1. Fe5NiAl6 (Cmmm): DFT-PBEsol density of states within about 0.4 eV of the Fermi energy 0.961 states/eV per atom, spin polarization near the Fermi level -44.93 %, arithmetic mean of the Voigt and Reuss shear moduli 109.2 GPa, Hill Young's modulus EH 274.4 GPa, largest single-site spin moment (m_max) 0.776 μB, Poisson's ratio from the Hill-averaged bulk and shear moduli 0.257
2. Cu2CdGeTe4 (I-42m), gold substituting for copper (Au_Cu), 1/8 substitution: DFT-HSE06 (remark: doubtful) calculated maximum gap around the Fermi energy 0.576 eV
3. Pd2Zn3Al2 (C2/m), (001)-oriented surface, 12.6 Å thick layer: DFT-HSE06 electron work function 4.29 eV
4. Y4AsP2Se (P2/m), tellurium substituting for selenium (Te_Se), 1/4 substitution: rev-vdW-DF2 density of states within about 0.4 eV of the Fermi energy 0.234 states/eV per atom
5. Ti3SnC (Pm-3m): DFT-HSE06 volume 14.9 Å^3/atom
6. Ag8Ga (I4/mmm): DFT (LDA) (remark: doubtful: it includes the strain energy of another functional's geometry) formation enthalpy 0.01 eV atom⁻¹
7. Sc3Pd2Ga4 (P-6): DFT-r2SCAN density of states within about 0.4 eV of the Fermi energy 0.359 states/eV per atom
8. HfNb2IrO8 (Cmmm), (010)-oriented surface, 10.2 Å thick layer: MACE-MPA-0 (machine-learned potential) surface energy γ 0.77 J m⁻²
9. La6As2S (C2/m): SevenNet-l3i5 (machine-learned potential) (remark: doubtful: it relaxed to a cell whose proportions differ from the given one's by over 8%) bulk modulus 43 GPa
10. In2Al4P5Sb (P3m1), neutral copper at an interstitial site (Cu_i), supercell size: 36 atoms: DFT-PBEsol largest single-site spin moment (m_max) 0.074 μB
11. Nb5Se4 (I4/m), Ga substituting for Nb (7-fold site), 1 in 15: DFT-r2SCAN lattice parameter along the a axis 9.923 Å, c 3.486 Å, mean distance between the dopant and its 7 nearest neighbours 2.798 Å, change in cell volume per atom 0.645 %
12. Sc4Ir2Si, (0001) thin film, thickness: approx. 15 Å, indexing: ordered cell, substitution: Hf for outermost Sc: DFT-r2SCAN electron work function 2.88 eV
13. indium oxide (C2/m): SevenNet-0 (machine-learned potential) volume 13.8 Å^3/atom [observed: In2O3 (R-3c): volume 12.61 Å³/atom (diffraction)]
14. Sr2GdO4 (Pbam), (100)-oriented surface, 15.3 Å thick layer: DFT-PBEsol surface energy γ 1.23 J m⁻²
15. Ga2V2O7 (C2/m), (110)-oriented surface, 9.7 Å thick layer: HISS conduction band minimum below the vacuum level 4.40 eV
16. L12 FePd3 (Pm-3m): AM05+SOC density of states within about 0.4 eV of the Fermi energy 1.086 states/eV per atom, largest single-site spin moment (m_max) 3.269 μB, largest orbital moment magnitude on any atom 0.081 μB [observed: ordered moment 3 μB (for Fe, atomically ordered, neutron diffraction)]
17. V5CAs3 (P63/mcm), Mn substituting for V (8-fold site), 1 in 20: DFT-r2SCAN lattice parameter along the a axis 7.096 Å, c 5.270 Å, mean distance between the dopant and its 8 nearest neighbours 2.563 Å, change in cell volume per atom 0.544 %
18. Zr4S5SeTe2 (Pm): r2SCAN+SOC (remark: doubtful: it includes the strain energy of another functional's geometry) formation enthalpy -1.59 eV atom⁻¹
19. ScHfZr6 (P-6m2), neutral zirconium vacancy (V_Zr) (site 2 of 2), 24 atoms per supercell, pure elements as reference: DFT (LDA) (remark: doubtful: it includes the strain energy of another functional's geometry) defect formation enthalpy ΔHf 2.82 eV
20. Ga5Al3N6As2 (P3m1), neutral arsenic vacancy (V_As) (next to 4 Ga), supercell size: 48 atoms: DFT (LDA) density of states within about 0.4 eV of the Fermi energy 0.085 states/eV per atom
21. SrCu2SiS4 (I-42m), In substituting for Si, 1 in 4: DFT-HSE06 (remark: doubtful) M_tot per cell 0.250 μB, largest single-site spin moment (m_max) 0.015 μB
22. aluminum antimonide (P4_2/mnm), (100)-oriented surface, 11.2 Å thick layer: HISS+SOC (remark: doubtful: it includes the strain energy of another functional's geometry) surface energy γ 0.52 J m⁻²
23. Pt3AuZn2 (P4/mmm), (110)-oriented surface, 4.0 Å thick layer: DFT-PBEsol calculated bandgap energy 0.00 eV
24. ScIrGa2 (P2_1/m): DFT-HSE06 density of states within about 0.2 eV of the Fermi energy 0.443 states/eV per atom
25. Hf2TiRh2NiAl3 (Amm2): DFT-PBEsol density of states within about 0.4 eV of the Fermi energy 0.528 states/eV per atom
26. Ti3VC2N2 (Cm), neutral B interstitial, 32-atom cell, from the pure elements: DFT-r2SCAN defect formation enthalpy ΔHf 2.24 eV
27. Ni10Au2InCo3 (Pmmm): DFT-PBEsol bulk modulus 203 GPa
28. PbO2 (Pnma), (100) surface, 12.2 Å film: HSEsol+SOC calculated bandgap energy 0.65 eV [observed: bulk PbO2 (β, P42/mnm): optical gap 1.7 eV]
29. YIr3 (C2/m), (100)-oriented surface, 12.9 Å thick layer: DFT-HSE06 (remark: doubtful: it includes the strain energy of another functional's geometry) surface energy γ 2.15 J m⁻²
30. RuNi3Al4 (P4/mmm): r2SCAN+rVV10 density of states within about 0.2 eV of the Fermi energy 0.432 states/eV per atom
31. Ta2SnO6 (C2/c), V substituting for Ta, 1 in 8: DFT-HSE06 calculated maximum gap around the Fermi energy 2.066 eV, calculated energy separation between the highest filled and lowest empty states 2.066 eV
32. BaMg5Pt2 (Immm), (100)-oriented surface, 10.8 Å thick layer: DFT-PBEsol (remark: doubtful) density of states within about 0.2 eV of the Fermi energy 0.436 states/eV per atom